Simulation summary

Ge3Si7 (Cm) by PBE0@PBE → theoretical direct band gap 2.083 eV
Ti₂CdSi (P4/mmm) by DFT-PBE → electronic density of states near the Fermi level (within about 0.4 eV) 0.762 states/eV per atom
TiMoN₂ (P3̄m1) by revPBE → C13 160.7 GPa, C33 726.0 GPa, C44 233.0 GPa, Poisson's ratio (Voigt–Reuss–Hill average) 0.220, aggregate compressional wave velocity VP 9.004 km/s, S-wave velocity of the polycrystalline material 5.395 km/s
KNaTa2O6 (P4/mmm) by SevenNet-0 (machine-learned potential) → Hill shear modulus 105.9 GPa, VRH Young's modulus 267.8 GPa, C11 409.2 GPa, C12 80.99 GPa, C13 77.97 GPa, C33 410.1 GPa
MgMn2Te3 (P-3m1), on the lattice of CdMn2Te3 by DFT-PBE → net magnetic moment μ 0.0 Bohr magnetons per atom
HfSSe (P3m1), (0001) plane strained biaxially by +0.5% by DFT (LDA) → frequency of the lowest Γ-point optical mode (negative values denote imaginary frequencies) 110.2 cm⁻¹
3R-MoS₂, external pressure of 2 GPa by vdW-DF-C09 → V/N 17 Å³/atom; vs observed: MoS2 (R3m) at ambient pressure: volume = 17.61 Å³/atom (diffraction)
hexagonal GaN by PBE+D3(BJ) (remark: without LO-TO splitting) → highest Γ-point phonon frequency 671 cm⁻¹; vs observed: highest zone-centre phonon = 692 cm⁻¹ (300 K, inelastic x-ray scattering)
Fe₂CoPd (P4/mmm) by DFT-PBE → lattice parameter a 2.743 Å, c-axis lattice parameter 6.749 Å, crystallographic density Dx 9.062 g cm⁻³, ⟨dNN⟩ 2.516 Å, smallest first-neighbour distance of iron 2.457 Å, maximum first-shell bond length around iron 3.018 Å
CuPt-ordered InGaAs2 (R3m) by PET-MAD-S 1.6 (machine-learned potential) → energy per atom referenced to the Cm structure 2.12 meV/atom
Cd₂HgS₂Se (P3m1) by DFT-PBEsol → formation energy -0.5 eV/atom
ordered MnPS₁.₅Se₁.₅ (Cm), (001)-plane biaxial strain: -1.5%, cell clamped out of plane by rev-vdW-DF2 → net magnetic moment μ 0.0 Bohr magnetons per atom
Pt2HfSi (P21/m) by DFT-PBE → electronic density of states near the Fermi level (within about 0.2 eV) 0.424 states/eV per atom
ordered Sn₀.₅GeSi₁.₅N₄ (Pm) by PET-OMat-S (machine-learned potential) (remark: without LO-TO splitting) → highest Γ-point phonon frequency 1001 cm⁻¹
Sc₂NbSbO₈ (Cm) by r²SCAN+D3(BJ) (remark: doubtful) → electron band mass 1.91 m0
BaSrTi2O6 (Pm), +0.75% uniaxial strain along [010] by PET-OMAD-S (machine-learned potential) → V/N 12 Å³/atom